Simulation summary

We ran CHGNet 0.3.0 (machine-learned potential) on Co₃Rh [P-6m2] (at 5 GPa) and found that its atomic volume is 12 Å3/atom. We ran DFT-PBEsol on VTiHf₂O₈ [P2] (+2.4% uniaxial strain along [010]) and found that its atomic volume is 12 Å3/atom. When PtBe₁₂ [I4/mmm] (+0.75% uniaxial strain along [001]) is calculated with CHGNet 0.3.0 (machine-learned potential), the atomic volume is 8 Å3/atom. When Nb₂CN [Pmmn] (+1% uniaxial strain along [001]) is calculated with PET-OMat-S (machine-learned potential), the atomic volume is 11 Å3/atom. When AlGaNP [P3m1] is calculated with PET-OMat-S (machine-learned potential), the atomic volume is 15 Å3/atom. We ran PET-OMAD-S (machine-learned potential) on Al₄Bi₂O₉ [Pbam] and found that its atomic volume is 12 Å3/atom. In the lab, Al4Bi2O9 (Pbam) shows a volume of 11.91 Å³/atom (300 K, diffraction). When GeSiO4 [I-4m2] is calculated with rigid-ion Morse (force field), the atomic volume is 10 Å3/atom. We ran rigid-ion Morse (force field) on SrTiO3 [R3m] (remark: doubtful) and found that its atomic volume is 12 Å3/atom. In the lab, SrTiO3 (Pm-3m) shows a volume of 11.85 Å³/atom (diffraction). When B2 MgAg [Pm-3m] (at 2 GPa) is calculated with PET-OMAD-S (machine-learned potential), the atomic volume is 17 Å3/atom. In the lab, MgAg (Pm-3m) at ambient pressure shows a volume of 16.85 Å³/atom (diffraction). When Ni4Sn3Si [Pm] is calculated with MACE-MPA-0 (machine-learned potential), the atomic volume is 16 Å3/atom. When ordered In₀.₃₇₅Ga₀.₆₂₅N [Pm] is calculated with GFN1-xTB (tight binding), the atomic volume is 14 Å3/atom. We ran PBE+D3(BJ) on SnSTe [P2₁/m] and found that its atomic volume is 27 Å3/atom. We ran DFT-PBE on W2TiRuO8 [P2/m] and found that its atomic volume is 11 Å3/atom. We ran MACE-MPA-0 (machine-learned potential) on Cu₂TiSc [P4/mmm] (-2.4% biaxial strain in the (001) plane) and found that its atomic volume is 16 Å3/atom. We ran PET-OMAD-S (machine-learned potential) on Pb₆SeTe₅ [C2/m] and found that its atomic volume is 33 Å3/atom. We ran DFT-PBE on Ga₂CO [P3m1] and found that its atomic volume is 13 Å3/atom.